DFT results

formula & symmetry & case & functional & V/N [Å³ per atom] & experiment \\
\hline
ordered In0.25Al0.75Sb & P3m1, No. 156 & - & rev-vdW-DF2 & 31.6 & - \\
SrAl2C2 & P-3m1, No. 164 & ε_biax = -0.5% in the (0001) plane & r2SCAN meta-GGA & 14.0 & - \\
NaGeSb & P63mc, No. 186 & - & MACE-MPA-0 (machine-learned potential) & 27.8 & - \\
TiPd5P & P4/mmm & - & HSE06 hybrid DFT & 14.8 & - \\
Ta5Al & Cmmm, No. 65 & - & r2SCAN+D3(BJ)-ATM & 17.5 & - \\
CaSc2Pd3 & P4/mmm, No. 123 & - & DFT-LDA & 18.0 & - \\
Na2MgSiTe4 & I-42m, No. 121 & - & MACE-MPA-0 (machine-learned potential) & 29.8 & - \\
SrSnSe2 & R-3m, No. 166 & - & DFT (PBEsol) & 28.6 & - \\
ZrTiV10 & C2/m & - & MACE-MPA-0 (machine-learned potential) & 14.5 & - \\
Ca2NI & P63/mmc & at 1 GPa & r2SCAN meta-GGA & 22.3 & - \\
SrMgSn3 & I-4m2, No. 119 & - & SevenNet-0 (machine-learned potential) & 30.6 & - \\
rock salt tantalum carbide & - & uniaxial strain ∥ [111]: +1.5% & LAK & 11.4 & unstrained TaC (Fm-3m): volume 11.04 Å³/atom (diffraction) \\
NbCo2Cu & Fm-3m, No. 225 & ε_biax = +0.75% in the (001) plane & DFT (PBEsol) & 12.1 & - \\
Ni2Al & Cmc21 & - & r2SCAN-L & 11.8 & - \\
InGa2P3 & I-4m2, No. 119 & at 2 GPa & DFT (PBEsol) & 21.2 & - \\
YPt3P & I4mm & - & MACE-MPA-0 (machine-learned potential) & 17.6 & - \\